First-principles data

## Ba11In6O3 (space group No. 140)
r²SCAN+rVV10 results
V/N: 33 A^3/atom

## TiMoC2 (space group No. 166), sulfur dissolved at low concentration
r2SCAN meta-GGA results
E_sol(S_C): -0.36 eV
heat of solution of sulfur on the carbon sublattice at the solubility limit: 1.56 eV
ΔV per S-for-C substitution: 11.7 Å³

## Zn2Mn3O8 (space group P4332)
r²SCAN+U results
calculated density: 5.13 g cm⁻³
measured: Zn2Mn3O8 (ordered spinel): density = 5.06 g/cm³ (X-ray density)

## CuHg2GaSe4 (space group No. 82)
r2SCAN meta-GGA results
calculated density: 6.96 g cm⁻³
signed distance to the hull of all other phases (positive above): 2 meV atom⁻¹
cohesive energy Ec: 2.64 eV atom⁻¹

## CuCd2AlTe4 (space group No. 121)
r2SCAN meta-GGA results
magnetization M: 0.0 Bohr magnetons per atom

## Sr2FeAlO6 (space group Fm-3m), neutral Al vacancy, Al-rich
r2SCAN meta-GGA results
formation enthalpy: 9.7 eV

## MnPt4Cu3 (space group No. 139)
r2SCAN meta-GGA results
maximum local magnetic moment: 3.95 μ_B
μ_0M_s: 0.00 T
abs((N_↑ − N_↓)/(N_↑ + N_↓)) at EF: 0.00 %
lowest energy among non-FM spin configurations, referenced to FM: -68 meV per magnetic atom

## Ca4Al2N(010) surface (space group No. 65)
r2SCAN meta-GGA results
remark: on the Ca2N side of (010), nearest to Ca
DFT-r2SCAN transition-state energy for bond cleavage in H2: -0.01 eV

## ZnTiF6 (space group R-3), (11-26) surface
r2SCAN meta-GGA results
surface energy per unit area: 0.5 J m-2

## NaC3ON3 (space group No. 61)
HSE06 hybrid DFT results
computed lowest direct bandgap: 3.70 eV

## Bi4Se3S3 (space group Pmc21)
the study of doping limits (r²SCAN+rVV10, against HSE06's band edges) results
n-type doping limit below the CBM: 0.08 eV
p-type Fermi-level pinning energy above the valence-band maximum: 0.35 eV

## Al8Sb7N (space group No. 216)
r2SCAN meta-GGA results
bulk elastic modulus: 58 GPa

## Pd13B2(1-14) surface (space group No. 2)
r2SCAN meta-GGA results
surface energy per unit area: 1.6 J m-2

## PtGeTe (space group P213), interstitial He
r2SCAN meta-GGA results
change in total cell magnetisation on addition of one helium atom: 0.00 μ_B

## TiSnO4 (space group Cmmm)
HSE06 hybrid DFT results
computed lowest direct bandgap: 3.40 eV
bandgap calculated with spin–orbit coupling (SOC): 3.40 eV

## Zr5BBi3 (space group No. 193)
r2SCAN meta-GGA results
magnetization M: 0.0 Bohr magnetons per atom

## Hf2TcGa2(201) surface (space group No. 127)
r2SCAN meta-GGA results
surface energy per unit area: 2.1 J m-2

## half-Heusler LiMgSb (space group F-43m)
r2SCAN meta-GGA results
V/N: 24 A^3/atom

## Mg2Ni3Si (space group R-3m)
r²SCAN+rVV10 results
magnetization M: 0.0 Bohr magnetons per atom

## α-ThSi2-type LaGe2 (space group I41/amd)
r2SCAN meta-GGA results
magnetization M: 0.0 Bohr magnetons per atom

## SrSc4Si5O17 (space group No. 11)
r2SCAN meta-GGA results
V/N: 12 A^3/atom

## LiBiSi2O6 (space group No. 15)
an optimally tuned hybrid (PBE-based) results
tuned fraction of short-range exact exchange: 30.4 %
Wannier function spread (tuning orbital): 0.94 Å²

## ScNb2Al4(321) surface (space group No. 139)
r2SCAN meta-GGA results
surface energy per unit area: 2.0 J m-2

## BaSiN2 (space group Cmce)
HSE06 hybrid DFT results
computed lowest direct bandgap: 4.28 eV
bandgap calculated with spin–orbit coupling (SOC): 4.13 eV
measured: optical gap = 4.1 eV (roughly, at an unstated temperature), band gap = 4.1 eV (powder, diffuse reflectance)